Crystal; Space group; observed; Method; Atomic volume [Å³ per atom]
Y6Sc7Te8Se6; R-3; -; r2SCAN; 26.1
ZrTi; P-6m2; -; r2SCAN; 20.5
Hf3Co; Cmcm; -; r2SCAN; 19.2
NiPt2Se3; P4_2/mbc; -; r2SCAN; 19.1
Ca3Ta2Nb2O8F2; P21/m; -; r2SCAN; 12.6
In2Se3; P-3m1; In2Se3 (R-3m): volume = 27.85 Å³/atom (diffraction); r²SCAN+rVV10; 25.9
TlInSe2; Fd-3m; TlInSe2 (I4/mcm): volume = 27.77 Å³/atom (diffraction); r2SCAN; 26.9
Tl3BiO3; R3; -; r2SCAN; 23.9
MgZr4N6; C2/m; -; HSE06; 12.8
Zr10Al9C16; P6_3mc; -; r2SCAN; 12.3
Pr4Cu4O11; P2/m; -; r²SCAN+U; 11.9
Nb4Mo2C5; C2/m; -; r2SCAN; 11.9
AgCu2TaTe4; P-42m; -; r2SCAN; 28.6
AgO; P6_222; AgO (C2/c): volume = 13.31 Å³/atom (diffraction); r2SCAN; 13.0
Rb2Ba3Ta2W2O15; P-3m1; -; r2SCAN; 14.7
LaSbSiO6; P-6c2; -; r2SCAN; 12.6